Te2As2S (R-3m, rhombohedral), two-dimensional structure, 3 layers
functional: HSE06+D3
remark: doubtful
directionally averaged hole effective mass (harmonic mean): 0.321 m0

PdNi2Al3 (P4/mmm, tetragonal), (110) face, 10.3 Å film
functional: HSE06
density of states within about 0.2 eV of the Fermi energy: 0.315 states/eV per atom

Fe2PdAl2B2 (Cmmm, orthorhombic)
functional: PBEsol
remark: without LO-TO splitting
highest Γ-point phonon frequency: 890 cm^-1

Li2YLuF8 (I-4, tetragonal)
functional: r²SCAN
remark: doubtful: it includes the strain energy of another functional's geometry
E_form: -4.02 eV/atom

Ca3Cu2O4Br2 (I4/mmm, tetragonal), neutral vacancy on the calcium sublattice (8-fold site), 33-atom cell, from the pure elements
functional: r2SCAN+D3(BJ)
formation energy: 7.28 eV

ZrCo2P2 (P-3m1, trigonal), (11-20) face, 5.4 Å film
functional: HSE06
density of states within about 0.2 eV of the Fermi energy: 0.533 states/eV per atom

scandium orthotantalate (Pmn21, orthorhombic), (100) face, 3.9 Å film
functional: r²SCAN
surface energy per unit area: 0.52 J/m²

TaGeSb, (100) surface slab, about 7 Å thick (on the ordered crystal's own axes), with Zr for the outermost Ta
functional: PBEsol
density of states within about 0.2 eV of the Fermi energy: 0.511 states/eV per atom

Mg3IrCu2 (P-3m1, trigonal), (10-10) face, 7.6 Å film
functional: HSE06
remark: doubtful: it includes the strain energy of another functional's geometry
surface energy per unit area: 1.40 J/m²

GaAl2As3 (P63mc), (10-10) surface, 3.5 Å film
functional: HSEsol
calculated band-gap energy: 2.93 eV

La2Pd6In (P-3m1, trigonal), (10-11) face, 15.5 Å film
functional: HSE06
E_vac − EF: 2.76 eV

In3Ga2As2Sb3 (I-4m2, tetragonal), (100) face, 8.7 Å film
functional: HISS
calculated band-gap energy: 1.09 eV

Ga4AlAs5 (Imm2), (100) surface, 8.1 Å film
functional: optB88-vdW
calculated minimum direct band gap: 1.182 eV
measured: Al0.2Ga0.8As (alloy, F-43m): band gap = 1.7 eV (film, host layers of quantum well solar cell)

Sc2InS (R-3m), (11-20) surface, 3.5 Å film
functional: r²SCAN
calculated band-gap energy: 0.00 eV

SnB2O3F2 (P31m, trigonal), substitutional lithium on the tin site, 1 in 8
functional: HSE06
calculated ε(lowest unoccupied) − ε(highest occupied): 0.000 eV

CuB2SnO6 (P-1, triclinic)
functional: r²SCAN
largest atomic spin magnetic moment: 0.736 μ_B

scheelite gadolinium orthovanadate, (001) face, 11.3 Å film
functional: PBEsol
ionisation energy: 7.15 eV

MgCdZnSe3 (P3m1, trigonal), substitutional gallium on the zinc site (site 2 of 2), 1 in 6
functional: PBEsol
remark: doubtful
total spin magnetic moment of the cell: 0.108 μ_B
largest atomic spin magnetic moment: 0.023 μ_B

Hf2N2O (P21/m, monoclinic), (010) face, 3.4 Å film
functional: HSE06
ionisation energy: 5.53 eV

Ti3Ta4NbC4 (P3m1), W substituting for Nb, 1 in 4
functional: PBEsol
substitution energy E_sub: 0.41 eV

Ce2S3O (Pn-3m, cubic)
functional: r²SCAN
calculated density: 5.135 g/cc
mean NN distance: 2.741 Å
cell length a: 6.331 Å
O–neighbour distance averaged over the 4 closest atoms: 2.741 Å
S–neighbour distance averaged over the 4 closest atoms: 2.741 Å

beta-NaFeO2-type magnesium silicon nitride, substitutional hafnium on the magnesium site, 1 in 8
functional: r2SCAN+rVV10
total spin magnetic moment of the cell: 2 μ_B
largest atomic spin magnetic moment: 0.609 μ_B

lutetium orthophosphate (I41/a, tetragonal), (001) face, 11.0 Å film
functional: r²SCAN
calculated minimum direct band gap: 5.729 eV
measured: bulk LuPO4 (I41/amd): optical gap = 8.6 eV (host exciton creation energy)

Nb2WB6 (R-3m, rhombohedral)
functional: PET-OMAD-S (machine-learned potential)
bulk modulus: 264 GPa

BaCaZnSe3 (Cmcm, orthorhombic), neutral vacancy on the calcium sublattice, 36-atom cell, from the pure elements
functional: PBEsol
remark: doubtful
formation energy: 6.38 eV

Pt2CoPdNi12 (Fmm2, orthorhombic)
functional: revTPSS
density of states within about 0.4 eV of the Fermi energy: 1.449 states/eV per atom
spin polarization ratio near the Fermi energy: -69.26 %
largest atomic spin magnetic moment: 1.945 μ_B

MgTiAu4 (Cmmm, orthorhombic)
functional: HSE06
density of states within about 0.2 eV of the Fermi energy: 0.256 states/eV per atom

stannite CuZn2InS4 (I-42m, tetragonal), (100) face, 8.1 Å film
functional: r²SCAN
surface energy per unit area: 1.08 J/m²

CuAu-ordered CuInS2 (P-4m2), Fe substituting for Cu, 1 in 8
functional: PBEsol+DMFT
largest long-lived d-shell local moment in the paramagnetic state: 2.809 μ_B
largest equal-time local magnetic moment of any d shell: 2.875 μ_B

Sr2ZnGa4Al3 (P-4m2, tetragonal), neutral vacancy on the gallium sublattice (site 3 of 3), 30-atom cell, from the pure elements
functional: HSE06
remark: doubtful: it includes the strain energy of another functional's geometry
formation energy: 1.72 eV

TiTaNb2N4 (P4mm), (110) surface, 4.3 Å film
functional: PBEsol
calculated band-gap energy: 0.00 eV

BaSbO3 (C2/m)
functional: PBEsol
E_form: -2.10 eV/atom